Simulation summary

## AlB2-type B$_2$Ta (P6/mmm), -1.2% biaxial strain in the (10-10) plane
DFT-HSE06 results
density of states within about 0.2 eV of the Fermi energy: 0.269 states/eV per atom
mean carrier speed at the Fermi energy: 10.61 10⁵ m/s
E$_{strained}$ − E$_{unstrained}$: 5.776 meV atom⁻¹
mean in-plane stress (negative in compression): -8.820 GPa

## trigonal PdPt$_3$S$_8$ (P$\bar{3}$m1)
rVV10 results
atomic volume: 19.0 Å3/atom

## rhombohedral ordered Mg$_{0.5}$Cd$_{0.5}$Se (R3m), on the lattice of MgZnSe2
mBJ results
calculated direct gap E$_g$,dir: 2.842 eV

## Ga5Sb3Te3 (Pmm2)
DFT-r2SCAN results
unit-cell edge length a: 4.282 Å
b lattice parameter: 12.84 Å
c lattice constant: 6.115 Å
mass density: 5.415 g cm⁻³
mean nearest-neighbor separation: 2.624 Å
mean interatomic distance between gallium and its 4 nearest neighbouring atoms: 2.651 Å

## triclinic H$_4$InS$_4$Tl$_3$ (P1)
rVV10 results
atomic volume: 23.7 Å3/atom

## hexagonal AsFeNi (P$\bar{6}$2m)
DFT-HSE06 results
remark: not the ground state
net magnetic moment μ: 1.00 μ_B/atom

## CaAl2Te4 (I422)
DFT-HSE06 results
calculated bandgap energy: 2.07 eV

## monoclinic Mg$_3$S$_3$Se$_2$Zn$_2$ (Cm)
optB88-vdW+U results
electron effective mass: 0.20 m_e

## triclinic Cd$_2$MgTe$_6$Zn$_3$ (P1)
DFT-r2SCAN results
atomic volume: 31.5 Å3/atom

## trigonal Be$_2$F$_6$Mg (P$\bar{3}$1m)
PET-MAD-S 1.6+D3(BJ) (machine-learned potential) results
lowest optical-branch frequency at the BZ center (negative for an imaginary mode): 172.9 cm⁻¹

## cubic BeTe (F$\bar{4}$3m), +0.5% uniaxial strain along [001]
DFT-r2SCAN results
E$_{strained}$ − E$_{unstrained}$: 0.140 meV atom⁻¹
uniaxial stress (tension positive): 0.404 GPa

## orthorhombic P$_2$W (Cmc2$_1$), +2% biaxial strain in the (001) plane
PET-OMAD-S (machine-learned potential) results
remark: without LO-TO splitting
ω$_{max}$(Γ): 507 cm⁻¹
experiment: unstrained P2W (Cmc21): highest zone-centre phonon = 550 cm⁻¹ (single crystal, Raman scattering)

## orthorhombic K$_2$Te$_2$Zn (Ibam)
TM results
calculated direct gap E$_g$,dir: 2.273 eV
experiment: band gap = 3.0 eV (powder, optical)

## rhombohedral O$_6$PbSc$_2$Sn (R3)
DFT-r2SCAN results
E$_f$: -2.65 eV atom⁻¹

## TaRu3Ga2 (P4/mmm)
DFT-HSE06 results
lowest optical-branch frequency at the BZ center (negative for an imaginary mode): 85.19 cm⁻¹

## tetragonal Mo$_3$Nb$_2$Ta$_4$W$_3$ (I4/mmm)
r2SCAN+SOC results
remark: doubtful: it includes the strain energy of another functional's geometry
mixing energy relative to Ta$_2$NbMo$_3$ and Ta$_2$NbW$_3$ in the P4/mmm structure: 2.868 meV atom⁻¹